Simulation summary

ZrWO5 [P21/c]; r²SCAN+rVV10; calculated E_gap 3.90 eV
BiGeS4 [P1], NM calculation; r²SCAN+rVV10; volume 25.7 Å³ per atom
L10 FeNi [P4/mmm]; DFT-r2SCAN; net magnetization 1.76 μB per atom [measured: Fe0.5Ni0.5 (alloy, Fm-3m): saturation moment per atom 1.65 μB (magnetisation)]
Al2WO5 [P4/mmm]; DFT-r2SCAN; net magnetization 0.00 μB per atom
LaHfSbO6 [Pna2_1]; r²SCAN+rVV10; heat of formation -3.05 eV/atom
FeNbO2F4 [P3m1]; r²SCAN+U+rVV10; calculated E_gap 3.33 eV
Zn3ZrS5 [Pmma]; r²SCAN+rVV10; calculated E_gap 1.23 eV
Al7C [P2_1/c]; DFT-r2SCAN; heat of formation 0.01 eV/atom
FeGeTe [C2/m]; DFT-r2SCAN; net magnetization 0.00 μB per atom
GdSc3O6 [Pc]; DFT-r2SCAN; heat of formation -3.79 eV/atom
CsCe(BO3)(CO3) [P-1]; r²SCAN+rVV10; net magnetization 0.00 μB per atom
Ag2CuO(SeO3) [Pc]; r²SCAN+rVV10; largest atom-resolved magnetic moment 0.58 μB; magnetisation μ_0M 0.00 T; ferromagnetic stabilization energy relative to the lowest competing magnetic order -47 meV per magnetic atom
SbAsTe2Se [C2/m]; DFT-r2SCAN; electronic part of the relative permittivity at the r²SCAN level 25.53
MoReO6 [P4/nmm]; r²SCAN+U; volume 13.5 Å³ per atom
ZrTaV2Se6 [P1]; r²SCAN+rVV10; largest atom-resolved magnetic moment 2.21 μB; magnetisation μ_0M 0.00 T; ferromagnetic stabilization energy relative to the lowest competing magnetic order -41 meV per magnetic atom
Ti2Zn3Si [Pmma]; DFT-r2SCAN; ρ 6.10 g/cm3; energy relative to the most stable decomposition products 103 meV per atom; crystal binding energy relative to isolated atoms 3.40 eV/atom; DOS at E_F 0.42 per eV per atom